Computed values

Mg4ZnO5 (space group No. 166), -1% uniaxial strain along [0001] by rigid-ion Morse (force field) → cell volume per atom 9.4 Å^3/atom
TaCd3 (space group No. 221), -0.5% biaxial strain in the (001) plane by PET-OMat-S (machine-learned potential) → cell volume per atom 19.8 Å^3/atom
BaSr2Hf3O9 (space group No. 164) by r2SCAN → cell volume per atom 14.0 Å^3/atom
Sc2AlP3 (space group No. 187), at 5 GPa by PET-OMAD-S (machine-learned potential) → cell volume per atom 17.0 Å^3/atom
SnTi2SiO8 (space group No. 35) by SevenNet-0+D3(BJ) (machine-learned potential) → cell volume per atom 10.3 Å^3/atom
PbMgSeTe (space group P3m1) by PBEsol → cell volume per atom 34.3 Å^3/atom
3C-GaP, -2% uniaxial strain along [110] by LDA → cell volume per atom 19.7 Å^3/atom [experiment: unstrained GaP (F-43m): volume 20.24 Å³/atom (diffraction)]
BaCdS2 (space group No. 166), at 6 GPa by PET-OMAD-S (machine-learned potential) → cell volume per atom 22.9 Å^3/atom [experiment: BaCdS2 (Pnma) at ambient pressure: volume 26.38 Å³/atom (diffraction)]
FePtNi2 (space group No. 187), -2.4% uniaxial strain along [1-100] by PBE → cell volume per atom 12.5 Å^3/atom
wurtzite BN by PBEsol → cell volume per atom 5.9 Å^3/atom [experiment: BN (F-43m): volume 5.91 Å³/atom (diffraction)]
Li8SnO6 (space group No. 148) by PET-OMat-S (machine-learned potential) → cell volume per atom 9.0 Å^3/atom [experiment: volume 8.77 Å³/atom (diffraction)]
InGaSb2 (space group No. 156) by PBE → cell volume per atom 33.3 Å^3/atom
ThSb2 (space group No. 129) by PBEsol → cell volume per atom 28.6 Å^3/atom [experiment: volume 28.97 Å³/atom (diffraction)]
Ba2SrTi3O9 (space group No. 38) by MACE-MPA-0 (machine-learned potential) → cell volume per atom 13.1 Å^3/atom
AgSn (space group No. 156) by LDA → cell volume per atom 20.8 Å^3/atom
graphite (C) (space group No. 194), +0.5% biaxial strain in the (0001) plane by GFN1-xTB (tight binding) → cell volume per atom 8.6 Å^3/atom [experiment: unstrained C (P63/mmc): volume 8.82 Å³/atom (diffraction)]
wurtzite SiGe (space group No. 186) by PET-OMAD-S (machine-learned potential) → cell volume per atom 21.2 Å^3/atom
β-HGaO2, +1% biaxial strain in the (001) plane by r2SCAN → cell volume per atom 8.0 Å^3/atom [experiment: unstrained HGaO2 (Pnma): volume 8.21 Å³/atom (303 K, diffraction)]
Ti2TaPd3Ge3 (space group No. 38), +1.5% biaxial strain in the (100) plane by r2SCAN → cell volume per atom 15.8 Å^3/atom
Ru5Co (space group No. 164), +1.5% biaxial strain in the (0001) plane by PBE → cell volume per atom 13.6 Å^3/atom
NbCoSn half-Heusler, -0.75% biaxial strain in the (001) plane by PBE → cell volume per atom 17.5 Å^3/atom [experiment: unstrained NbCoSn (F-43m): volume 17.57 Å³/atom (diffraction)]
MoSeTe (space group R3m) by rVV10 → cell volume per atom 23.9 Å^3/atom
GaAs (space group P63/mmc), at 4 GPa by SevenNet-l3i5 (machine-learned potential) → cell volume per atom 18.8 Å^3/atom [experiment: GaAs (F-43m) at ambient pressure: volume 22.59 Å³/atom (diffraction)]
LiCo2Sn (space group Fm-3m) by r2SCAN → cell volume per atom 12.7 Å^3/atom
TiSiC2 (space group No. 160), -2% biaxial strain in the (0001) plane by optB88-vdW → cell volume per atom 11.7 Å^3/atom
CuInAl (space group Amm2), +1.5% uniaxial strain along [100] by CHGNet 0.3.0 (machine-learned potential) (remark: doubtful: it relaxed to a cell whose proportions differ from the given one's by over 8%) → cell volume per atom 17.6 Å^3/atom
MnTe2 (space group No. 227) by PET-OMat-S (machine-learned potential) → cell volume per atom 27.2 Å^3/atom [experiment: MnTe2 (Pa-3): volume 27.89 Å³/atom (diffraction)]
TaNbSe3 (space group No. 11) by PET-OMAD-S (machine-learned potential) → cell volume per atom 19.6 Å^3/atom
Pt2GeSi (space group No. 26) by PBE → cell volume per atom 16.2 Å^3/atom
MgZn3O4 (space group No. 160) by r2SCAN → cell volume per atom 11.8 Å^3/atom
rhombohedral Ni3Se2 by PBE → cell volume per atom 15.3 Å^3/atom [experiment: volume 15.22 Å³/atom (diffraction)]
K2TaCl6 (space group No. 225) by PET-MAD-S 1.6 (machine-learned potential) → cell volume per atom 26.9 Å^3/atom [experiment: volume 27.72 Å³/atom (293 K, diffraction)]